| compound | symmetry | case | functional | mean atomic volume [Å³/atom] | experimental value |
|---|---|---|---|---|---|
| TaVMoC2 | R3m | - | DFT (PBEsol) | 11.2 | - |
| Cs3Br2Cl | P-3m1 | - | DFT (PBEsol) | 36.9 | - |
| rock-salt CaSe | Fm-3m | +1% biaxial strain in the (001) plane | PET-OMat-S (machine-learned potential) | 27.0 | - |
| B3 zinc monoxide | - | +1.5% biaxial strain in the (001) plane | RPBE | 12.9 | unstrained ZnO (P63mc): volume 11.90 Å³/atom (293 K, diffraction) |